Calculated properties

AgCuNiSn (R3m), at 20 GPa
functional: DFT-PBEsol
volume: 13 Å³ per atom

Ga2InAsSb2 (P3m1)
functional: PBEsol+D3(BJ)
remark: doubtful: it includes the strain energy of another functional's geometry
formation energy: 0.0 eV per atom

ordered CdS0.5Se0.5 (P3m1), biaxial ε_∥ = -1%, (0001) plane
functional: Stillinger-Weber (force field)
energy relative to the unstrained cell: 2.083 meV/atom
mean in-plane stress, positive in tension: -1.292 GPa

NbS2 (P-3m1)
functional: GFN1-xTB (tight binding)
bulk modulus: 80 GPa
expt.: NbS2 (phase not stated): bulk modulus 57 GPa

MnB2 (P6/mmm)
functional: DFT (r2SCAN)
remark: not the ground state; doubtful
volume: 8 Å³ per atom
expt.: volume 7.92 Å³/atom (diffraction)

InGaAlSb3 (P3m1), uniaxial ε_[11-20] = +3.6%, ε_⊥ = 0
functional: DFT-PBEsol
lowest optical phonon at the zone centre (negative if imaginary): 33.97 cm⁻¹

diamond (C)
functional: DFT-PBEsol
calculated band gap: 4.0 eV
expt.: band gap 5.5 eV (diamond)

ferroelectric LiNbO3, biaxial ε_∥ = +2.4%, (11-20) plane
functional: PET-MAD-S 1.6 (machine-learned potential)
volume: 11 Å³ per atom
expt.: unstrained LiNbO3 (R3c): volume 10.62 Å³/atom (diffraction)